Simulation summary

DFT-HSE06 run on K₃NaNb₄O₁₂ [Im3̄m, no. 229], (111) biaxial strain, ε = -2.4% finished: calculated band gap = 2.85 eV
WC run on Mo₂FeB₂ [P4/mbm, no. 127] finished: calculated band gap = 0.00 eV
DD-PBE0 run on C14H14Cl2CdN2O [P-1] finished: calculated band gap = 4.05 eV
evGW0@r2SCAN run on Ag4Zn2SnSiO8 [P1], -1.6% biaxial strain in the (100) plane finished: calculated band gap = 1.61 eV
r2SCAN+D3(BJ) run on InAlSe₃ [Cmc2₁, no. 36], +3% biaxial strain in (010), no Poisson relaxation finished: calculated band gap = 1.29 eV
HSE06+D3(BJ) run on C₂N₄O₄Se₃ [C2/c, no. 15], in the unit cell of C₂N₄O₄S₃ finished: calculated band gap = 1.71 eV
DFT-HSE06 run on Ba₂Ca₂Zn₂AsPBi₂ [Cm, no. 8], at 1.5 GPa finished: calculated band gap = 0.72 eV
DFT-HSE06 run on AgAlO2 [Pna21], +1% uniaxial strain along [010] finished: calculated band gap = 2.38 eV [observed: unstrained AgAlO2 (orthorhombic β, Pna21): band gap = 2.95 eV]
DFT-HSE06 run on PbO₂ [Pnma, no. 62], (010) biaxial strain, ε = -0.75% (remark: doubtful) finished: calculated band gap = 0.42 eV [observed: unstrained PbO2 (β, P42/mnm): optical gap = 1.7 eV]
sX-LDA run on C₄H₁₀N₂Se₄ [P2₁/c, no. 14] finished: calculated band gap = 0.00 eV
rev-vdW-DF2 run on Hf4Se3Te5, sheet finished: calculated band gap = 0.00 eV
HSEsol run on LiF₂H [R3̄m, no. 166], +4.5% biaxial strain in (112̄0), no Poisson relaxation finished: calculated band gap = 9.95 eV
HSEsol run on CoCu₂In₃ [P3̄m1, no. 164] finished: calculated band gap = 0.00 eV
r2SCAN+rVV10 run on C19Cr2Fe3O19Sb2 [P-1], -3% uniaxial strain along [010], other dimensions held finished: calculated band gap = 1.86 eV
DFT-PBEsol run on ordered PdSi₁.₅Ge₀.₅ [Pn3̄m, no. 224] finished: calculated band gap = 0.00 eV
r2SCAN+SOC run on TiTa2Al2 [P4/mbm], on the lattice of TiMo2Al2 finished: calculated band gap = 0.00 eV
rMS-RPBEl run on TaCoAl [P6̄2m, no. 189] finished: calculated band gap = 0.00 eV
DFT-HSE06 run on chalcopyrite CuGaS2 [I-42d], -3.6% biaxial strain in the (110) plane finished: calculated band gap = 2.37 eV [observed: unstrained CuGaS2 (chalcopyrite, I-42d): band gap = 2.43 eV]
r2SCAN-L run on Sn₂MnReO₆ [Fm3̄m, no. 225] (remark: doubtful) finished: calculated band gap = 0.00 eV
DFT-PBEsol run on PbTi₃O₇ [P2₁/m, no. 11], ε_[010] = +1.5%, uniaxial finished: calculated band gap = 2.03 eV
DFT-HSE06 run on Mg₄Be₃S₆Se [R3m, no. 160] finished: calculated band gap = 3.24 eV
DFT-HSE06 run on Sn₅CdTe₆ [C2/m, no. 12], ε_[010] = +1%, uniaxial finished: calculated band gap = 0.00 eV
GW (G0W0 from r2SCAN) run on InAl₄AsSb₄ [Imm2, no. 44] finished: calculated band gap = 1.77 eV
DFT-r2SCAN run on In6GaBi [P4/mmm], -3% biaxial strain in the (100) plane finished: calculated band gap = 0.00 eV
PBEsol+U run on Pb₃ZrTiRuO₉ [Amm2, no. 38] finished: calculated band gap = 0.00 eV
DFT-HSE06 run on Au₂Mo₂O₇ [P1̄, no. 2] finished: calculated band gap = 1.85 eV
vdW-DF-C09 run on Sc₄Ir₂Zn [R3̄m, no. 166] finished: calculated band gap = 0.00 eV
DFT-HSE06 run on brookite TiO₂ finished: calculated band gap = 3.79 eV [observed: band gap = 3.2 eV (brookite, approximate)]
rSCAN run on BaNbF₆ [Fm3̄m, no. 225] finished: calculated band gap = 0.00 eV
HSE06+D3 run on C₇H₆N₄S₃ [P1̄, no. 2] finished: calculated band gap = 2.81 eV
HSEsol run on Sb₂AsS₂ [C2/m, no. 12], +2.25% biaxial strain in (001), no Poisson relaxation finished: calculated band gap = 0.63 eV
PBE0 run on Mg2LiAlSe4 [I-42m] finished: calculated band gap = 4.51 eV